DFT results

Task: estimate the PET-OMat-S+D3(BJ) (machine-learned potential) result for the calcium tin selenide CaSn2Se3 (Immm) (shear strain of +0.75% between the [001] and [010] directions) (remark: without LO-TO splitting).
Answer: ω_max(Γ) 192 cm^-1

Q: What does HSE06 give for Ga2Al3P4As (Imm2) (under an applied pressure of 4 GPa) (remark: without LO-TO splitting)?
A: The ω_max(Γ) is 491 cm^-1.

Task: estimate the PBEsol result for CaCu4Bi2 intermetallic (R-3m) (remark: without LO-TO splitting).
Answer: ω_max(Γ) 179 cm^-1

Q: What does PET-OMat-S (machine-learned potential) give for K2Li2SeTe (P4mm) (uniaxial [110] strain of -1.2%) (remark: without LO-TO splitting)?
A: The ω_max(Γ) is 339 cm^-1.

Q: What does PET-MAD-S 1.6 (machine-learned potential) give for BaMgAg2In intermetallic (I-4m2) (remark: without LO-TO splitting)?
A: The ω_max(Γ) is 184 cm^-1.

Q: What does PBEsol give for Ti4Cu intermetallic (I4/mmm) (remark: without LO-TO splitting)?
A: The ω_max(Γ) is 258 cm^-1.

Task: estimate the HSE06 result for Rh2ZnAl intermetallic (Fm-3m) (uniaxial [001] strain of -1%) (remark: without LO-TO splitting).
Answer: ω_max(Γ) 305 cm^-1

Task: estimate the PBEsol result for Cd5S3Se2 (I-4m2) (uniaxial [001] strain of +1%) (remark: without LO-TO splitting).
Answer: ω_max(Γ) 279 cm^-1

Q: What does HSE06 give for BaMgAsBr (P4/nmm) (-2% biaxial strain in the (110) plane) (remark: without LO-TO splitting)?
A: The ω_max(Γ) is 275 cm^-1.

Task: estimate the r2SCAN result for the titanium carbide Ti4C5 (I4/m) (remark: without LO-TO splitting).
Answer: ω_max(Γ) 615 cm^-1

Q: What does MACE-MPA-0 (machine-learned potential) give for Zr2CoNi intermetallic (P2_1/m) (biaxially strained by +0.5% in the (001) plane) (remark: without LO-TO splitting)?
A: The ω_max(Γ) is 188 cm^-1.

Q: What does PBEsol give for BaSr3SbBr5 (Imm2) (biaxially strained by -1.6% in the (010) plane) (remark: without LO-TO splitting)?
A: The ω_max(Γ) is 160 cm^-1.

Task: estimate the r2SCAN result for SrAgSn3 (I4mm) (remark: without LO-TO splitting).
Answer: ω_max(Γ) 171 cm^-1

Task: estimate the r2SCAN result for InAl5As3Bi3 (P3m1) (remark: without LO-TO splitting).
Answer: ω_max(Γ) 357 cm^-1

Task: estimate the PBEsol result for Ti2GaSn intermetallic (I-4m2) (remark: without LO-TO splitting).
Answer: ω_max(Γ) 299 cm^-1

Task: estimate the rVV10 result for Cd2Al2S2Se3 (P-3m1) (remark: without LO-TO splitting).
Answer: ω_max(Γ) 534 cm^-1

Task: estimate the PET-OMAD-S (machine-learned potential) result for the zirconium titanium silver nitride ZrTi2AgN (P4/mmm) (uniaxial [110] strain of +1%) (remark: without LO-TO splitting).
Answer: ω_max(Γ) 628 cm^-1

Q: What does HSE12 give for CdGaAlSSe3 (P1) (biaxially strained by -1% in the (001) plane) (remark: without LO-TO splitting)?
A: The ω_max(Γ) is 425 cm^-1.

Task: estimate the r2SCAN+D3(BJ) result for SiTe (Cmc21) (remark: without LO-TO splitting).
Answer: ω_max(Γ) 509 cm^-1

Q: What does PBEsol give for Ti2V3Ni intermetallic (R-3m) (remark: without LO-TO splitting)?
A: The ω_max(Γ) is 378 cm^-1.

Task: estimate the HSE06 result for double perovskite barium indium tantalate (remark: without LO-TO splitting).
Answer: ω_max(Γ) 831 cm^-1

Q: What does r2SCAN give for SnGe3C2 (P3m1) (biaxially strained by -1.6% in the (0001) plane) (remark: without LO-TO splitting)?
A: The ω_max(Γ) is 653 cm^-1.

Task: estimate the r2SCAN+D3(BJ)-ATM result for ScAsO3 (R3m) (using the YAsO3 cell parameters) (remark: without LO-TO splitting).
Answer: ω_max(Γ) 662 cm^-1

Q: What does PET-MAD-S 1.6 (machine-learned potential) give for thallium arsenic selenide (Tl3AsSe3) (R3m) (under an applied pressure of 1 GPa) (remark: without LO-TO splitting)?
A: The ω_max(Γ) is 237 cm^-1.

Q: What does PBEsol give for Ni3Sn intermetallic (P6_3/mmc) (biaxially strained by -0.8% in the (0001) plane) (remark: without LO-TO splitting)?
A: The ω_max(Γ) is 275 cm^-1.

Q: What does MACE-MPA-0+D3(BJ) (machine-learned potential) give for Mg2BrI3 (Pm) (uniaxial [010] strain of -3%) (remark: without LO-TO splitting)?
A: The ω_max(Γ) is 280 cm^-1.

Q: What does PBEsol give for corundum vanadium sesquioxide (R-3c) (remark: without LO-TO splitting)?
A: The ω_max(Γ) is 633 cm^-1.

Q: What does HSE06 give for the titanium niobium phosphide TiNbP2 (P-3m1) (remark: without LO-TO splitting)?
A: The ω_max(Γ) is 400 cm^-1.

Task: estimate the PET-MAD-S 1.6 (machine-learned potential) result for Ga5AlN4P2 (P3m1) (remark: without LO-TO splitting).
Answer: ω_max(Γ) 680 cm^-1

Q: What does EAM (force field) give for AlTiPt6 intermetallic (P4/mmm) (remark: without LO-TO splitting)?
A: The ω_max(Γ) is 269 cm^-1.

Experimentally, MgSiO3 (R-3) has a highest zone-centre phonon of 802 cm⁻¹ (powder, 293 K, Raman spectroscopy).
Q: What does r2SCAN give for akimotoite (magnesium metasilicate) (remark: without LO-TO splitting)?
A: The ω_max(Γ) is 797 cm^-1.

Task: estimate the r2SCAN result for the rubidium actinium selenide RbAcSe2 (P6_3/mmc) (remark: without LO-TO splitting).
Answer: ω_max(Γ) 169 cm^-1